| compound | space group | system | experiment | functional | remark | result |
|---|---|---|---|---|---|---|
| ZrPtSe4 | - | sheet | - | DFT-PBEsol | - | VBM depth below vacuum 5.5 eV |
| ordered MoSe1.5Te0.5 | P3m1, trigonal | +1.5% uniaxial strain along [0001] | - | PBE+D3(BJ) | - | a-axis lattice constant 3.328 Å; lattice parameter c 13.16 Å; ρ 7.317 g cm⁻³; mean nearest-neighbour distance 2.564 Å; shortest Te–X distance (X in the first shell) 2.705 Å; longest Te bond length in the first coordination shell 2.705 Å |
| 2H-WSe2 | P63/mmc, hexagonal | -1% biaxial strain in the (0001) plane | unstrained WSe2 (P63/mmc): volume = 20.26 Å³/atom (diffraction) | PBE+D3(BJ) | - | mean atomic volume 20 Å³ per atom |
| 1T-HfS2 | P-3m1 | - | band gap = 1.9 eV | DFT-HSE06 | doubtful: differences from other cells or methods may come from unequal k-meshes, smearings or other settings | calculated VBM–CBM gap 1.8 eV |